Calculated properties

matlockite-type SrFCl in P4/nmm
functional: HSEsol
calculated minimum direct band gap: 7.180 eV

wurtzite GaN in P63mc
functional: DFT-PBEsol
bulk elastic modulus: 190 GPa
lab value: bulk modulus = 188 GPa (hexagonal)

ZrV3 in Fm-3m
functional: SevenNet-0 (machine-learned potential)
shear sound speed (polycrystalline): 1.488 km/s
Debye temperature from elastic constants: 201.3 K

NbSiC2 in P-4m2
functional: DFT-PBE
D(E) averaged from about 0.2 eV below to about 0.2 eV above EF: 0.644 states/eV per atom
mean Fermi speed: 3.460 10⁵ m/s
Hill shear modulus: 51.50 GPa
Young's modulus (Voigt–Reuss–Hill average): 141.6 GPa
stiffness matrix element C11: 331.0 GPa
stiffness matrix element C12: 81.99 GPa

B2 KCl in Pm-3m
functional: GW (G₀W₀@PBE)
calculated minimum direct band gap: 8.149 eV
lab value: KCl (NaCl structure, Fm-3m): band gap = 8.48 eV

SrAgTeF in P4/nmm
functional: DFT (LDA)
mh* (harmonic average over directions): 0.400 m_0

thortveitite (Sc2Si2O7)
functional: HSEsol
calculated VBM–CBM gap: 6.39 eV

hexagonal MgB2, external pressure of 5 GPa
functional: DFT-PBE
D(E) averaged from about 0.2 eV below to about 0.2 eV above EF: 0.228 states/eV per atom
mean Fermi speed: 8.442 10⁵ m/s

spinel ZnIn2O4
functional: DFT-PBEsol
remark: without LO-TO splitting
highest phonon wavenumber at q = 0 (without LO–TO splitting): 575 cm⁻¹

tetragonal TlInSe2 in I4/mcm
functional: PET-OMAD-S (machine-learned potential)
frequency of the lowest Γ-point optical mode (negative values denote imaginary frequencies): 17.70 cm⁻¹

cristobalite-like BPO4, +0.5% equibiaxial strain in (001)
functional: DFT-PBEsol
atomic volume: 10.7 Å^3/atom
lab value: unstrained BPO4 (I-4): volume = 10.38 Å³/atom (diffraction)

AlB2N3 in I-4m2, +1% equibiaxial strain in (100)
functional: PET-OMat-S (machine-learned potential)
energy difference ΔE with respect to the unstrained lattice: 3.283 meV per atom
half-trace of the in-plane stress tensor (compression negative): 7.121 GPa